First-principles data

We ran GGA-PBE on BaSrSi2 (Pmmn) and found that its mass per unit volume is 3.94 g/cc, its energy relative to competing phases is 0 meV atom⁻¹, its cohesive energy is 3.61 eV/atom and its total DOS at the Fermi energy is 0.32 per eV per atom. We ran VASP (PBE, half hole) on the H-Si(NH)-O-Si-Cl dimer structure at +0.5% strain and found that its N 1s XPS peak shift is -1.42 eV and its Si 2p core-level shift of the left atom is 1.13 eV. We ran PBE-D3(BJ) on STF-framework SiO$_{2}$ at a temperature of 325 K and a pressure of 8 bar and found that its energy relative to quartz is 10.8 kJ/mol per T. We ran r²SCAN on GdBeB (No. 187) and found that its ΔH$_{f}$ is -0.19 eV/atom. We ran GGA-PBEsol on CdS/Ga$_{3}$InAs$_{4}$ (anion first, Ga–Te pairs, ε = +0% in Ga$_{3}$InAs$_{4}$) and found that its unsigned barrier strain is 0.983 %. When Ba$_{2}$IrTaO$_{6}$(100) surface (No. 225) is calculated with r²SCAN, the surface formation energy is 1.39 J m-2. We ran r²SCAN on CoAs (Pnma) and found that its site magnetic moment (max.) is 0.38 μ_B, its spontaneous magnetization is 0.15 T, its modulus of the electron spin polarization P(E$_{F}$) is 48 % and its min(E$_{non}$-FM) − E$_{FM}$ is 11 meV per magnetic atom. When YOBr (No. 59) is calculated with rev-vdW-DF2, the total magnetic moment per atom is 0.00 μB per atom. We ran HSE06+D3 on beta-PbO and found that its calculated E$_{g}$^dir is 3.20 eV, its mass per unit volume is 10.03 g/cc and its energy relative to competing phases is 10 meV atom⁻¹. In experiments on it, the density is 9.4 g/cm³ (massicot, powder, pigment). In experiments on PbO (P4/nmm), the smallest direct gap is 2.84 eV (300 K, optical absorption). When the (131) surface of LaNiGe2 (Cmcm) (no spin) is calculated with r²SCAN, the surface formation energy is 1.09 J m-2. When La$_{2}$ScMgSb$_{2}$(001) surface (No. 115) is calculated with r²SCAN+rVV10, the surface formation energy is 0.75 J m-2. When TlPbLaF$_{6}$ (No. 44) is calculated with r²SCAN, the V/N is 18.1 Å3/atom. We ran r²SCAN+rVV10 on Sc$_{3}$TiAs$_{4}$ (No. 221) and found that its mass per unit volume is 5.16 g/cc, its energy relative to competing phases is 49 meV atom⁻¹ and its cohesive energy is 5.16 eV/atom. When defect chalcopyrite ZnGa2Se4 (I-4) is calculated with HSE06+D3, the total magnetic moment per atom is 0.00 μB per atom. When HfO2: monoclinic HfO2 with 2 N and 1 Si added, and 1 Hf and 1 O removed, structure d5496e is calculated with our DFT code (PBEsol), the energy relative to the starting structure is 0.41 eV. We ran GGA-PBE on ThUGaAl$_{3}$ (No. 160) and found that its V/N is 20.5 Å3/atom. When scheelite-type SrZnF$_{4}$ is calculated with r²SCAN, the mass per unit volume is 4.41 g/cc and the cohesive energy is 4.53 eV/atom. We ran VASP (PBEsol with hybrid band edges) on niobium-doped WS$_{2}$ with a dopant concentration of 10^20.46 cm⁻³, grown at 1100 °C and anion share 0.85 and found that its log10 of the hole concentration in cm⁻³ is 20.46 and its supersaturation of the dopant is -0.0526 eV. We ran HSE (33% exact exchange) defect energies in mass action on GaP, doped with 10^17 cm⁻³ Be, grown at 850 °C with anion share 0.3 (remark: an upper limit) and found that its common logarithm of the compensating charge per cubic centimetre is 12. When SrSeO$_{3}$ (No. 11) is calculated with rev-vdW-DF2, the ΔH$_{f}$ is -2.02 eV/atom. Experimentally, SrSeO3 (phase not stated) has a formation enthalpy of -250.4 kcal/mol (298 K). We ran r²SCAN+rVV10, against HSE06's band edges on As on Se's site in Y2Se3 (Fddd) and found that its deepest defect energy level (above the VBM or below the CBM, whichever is closer) is 0.89 eV and its dopant's acceptor transition level relative to the VBM is 0.89 eV. When KCl$_{3}$ (No. 60) is calculated with r²SCAN+rVV10, the mass per unit volume is 2.12 g/cc and the cohesive energy is 2.48 eV/atom. We ran r²SCAN+rVV10 on ZrP2S7 (Fddd) and found that its ΔH$_{f}$ is -0.74 eV/atom. When Cs$_{2}$Ru$_{3}$Rh$_{3}$P$_{5}$(001) surface (No. 44) is calculated with r²SCAN+rVV10, the surface formation energy is 0.53 J m-2. When WO$_{3}$ (No. 14) is calculated with r²SCAN+rVV10, the V/N is 12.7 Å3/atom. When WO3 (P4/nmm) is measured, the volume is 13.83 Å³/atom (diffraction). We ran GGA-PBE on YB$_{6}$(111) surface (No. 221) and found that its work function φ is 4.24 eV. Measurements on YB6 (Pm-3m) find a work function of 2.2 eV (apparent (Richardson) work function, thermionic emission). We ran our DFT code (r²SCAN) on aluminum-doped 4H-SiC with a doping concentration of 10^18 cm⁻³, grown at 2025 °C, an anion share of 1 and a hydrogen pressure of 10^−0.5 bar (remark: hydrogen from H2 or its compound with the anion, whichever gives it the lower chemical potential) and found that its log10 of the hole concentration in cm⁻³ is 17.45, its acceptor depth is 0.160 eV and its supersaturation of the dopant is -1.82 eV. We ran r²SCAN on Rb$_{2}$Pd$_{2}$Pt (No. 166) and found that its mass per unit volume is 5.11 g/cc, its energy relative to competing phases is 10 meV atom⁻¹, its cohesive energy is 3.17 eV/atom and its total DOS at the Fermi energy is 0.49 per eV per atom. When BeCN$_{2}$(010) surface (No. 62) is calculated with r²SCAN+rVV10, the surface formation energy is 0.77 J m-2. When the cation-first junction between InP and underlying GaIn$_{3}$As$_{4}$ held at −1.7% strain is calculated with HSE06 with PBE spin-orbit shift and PBE potential alignment (remark: positive if it keeps its carrier in the second material), the VBM offset is 0.444 eV and the conduction band offset (CBO) is 0.482 eV. We ran r²SCAN, of the electrons alone, at long wavelengths on LaYAl$_{2}$O$_{6}$ (No. 155) and found that its refractive index is 2.040 and its birefringence Δn is 0.033. When defect chalcopyrite HgGa$_{2}$Se$_{4}$ is calculated with optB86b-vdW, the mass per unit volume is 6.00 g/cc and the energy relative to competing phases is -24 meV atom⁻¹. In experiments on it, the density is 6.18 g/cm³ (defect chalcopyrite).